Simulation summary

At the DFT (PBEsol) level, RbY2InS4 (P-6m2) (ε_biax = +2% in the (11-20) plane) (remark: without LO-TO splitting) shows a maximum zone-center phonon frequency (no LO-TO splitting) of 302 cm^-1.
According to HSE06 hybrid DFT, Mo3Rh (Fm-3m) (remark: without LO-TO splitting) has a maximum zone-center phonon frequency (no LO-TO splitting) of 191 cm^-1.
At the DFT (PBEsol) level, AuBiOTe (Cmme) (remark: without LO-TO splitting) shows a maximum zone-center phonon frequency (no LO-TO splitting) of 369 cm^-1.
At the HSE06+D3(BJ) level, MgBiSbF12 (P1) ((001) biaxial strain, ε_∥ = +3%, ε_⊥ = 0) (remark: without LO-TO splitting) shows a maximum zone-center phonon frequency (no LO-TO splitting) of 706 cm^-1.
At the PET-OMAD-S (machine-learned potential) level, V2IrC (R3m) (remark: without LO-TO splitting) shows a maximum zone-center phonon frequency (no LO-TO splitting) of 733 cm^-1.
According to DFT (PBEsol), CaV2O6 (C2/m) (uniaxial strain ε = -1% along [001]) (remark: without LO-TO splitting) has a maximum zone-center phonon frequency (no LO-TO splitting) of 999 cm^-1. Experimentally, unstrained CaV2O6 (C2/m) has a highest zone-centre phonon of 958 cm⁻¹ (powder, Raman spectroscopy).
At the HISS level, Co3Si (Pm-3m) (ε_biax = +0.75% in the (111) plane) (remark: without LO-TO splitting) shows a maximum zone-center phonon frequency (no LO-TO splitting) of 317 cm^-1.
At the DFT (PBEsol) level, RuIn3 (P42/mnm) (remark: without LO-TO splitting) shows a maximum zone-center phonon frequency (no LO-TO splitting) of 249 cm^-1.
At the PET-OMAD-S (machine-learned potential) level, Ni3In2Se2 shandite ((11-20) biaxial strain, ε_∥ = -2.25%, ε_⊥ = 0) (remark: without LO-TO splitting) shows a maximum zone-center phonon frequency (no LO-TO splitting) of 352 cm^-1.
At the DFT (PBEsol) level, Hf2SiO (P63/mmc) ((0001) biaxial strain, ε_∥ = +1.5%, ε_⊥ = 0) (remark: without LO-TO splitting) shows a maximum zone-center phonon frequency (no LO-TO splitting) of 434 cm^-1.
At the r2SCAN+D3(BJ) level, Sb4S5 (P21) (at 3 gigapascals) (remark: without LO-TO splitting) shows a maximum zone-center phonon frequency (no LO-TO splitting) of 364 cm^-1.
At the r2SCAN meta-GGA level, La2PtCu (Amm2) (remark: without LO-TO splitting) shows a maximum zone-center phonon frequency (no LO-TO splitting) of 128 cm^-1.
At the rVV10 level, Ga2S3 (C2/m) (remark: without LO-TO splitting) shows a maximum zone-center phonon frequency (no LO-TO splitting) of 384 cm^-1. When Ga2S3 (Cc) is measured, the highest zone-centre phonon is 411 cm⁻¹ (powder, infrared spectroscopy).
At the PET-MAD-S 1.6 (machine-learned potential) level, Ta2VAlN2 (P4/nmm) (remark: without LO-TO splitting) shows a maximum zone-center phonon frequency (no LO-TO splitting) of 572 cm^-1.
At the DFT (PBEsol) level, Pb2BiNbO6 (P4/mmm) (remark: without LO-TO splitting) shows a maximum zone-center phonon frequency (no LO-TO splitting) of 703 cm^-1.
According to rev-vdW-DF2, MoSi (Pm-3m) (remark: without LO-TO splitting) has a maximum zone-center phonon frequency (no LO-TO splitting) of 271 cm^-1.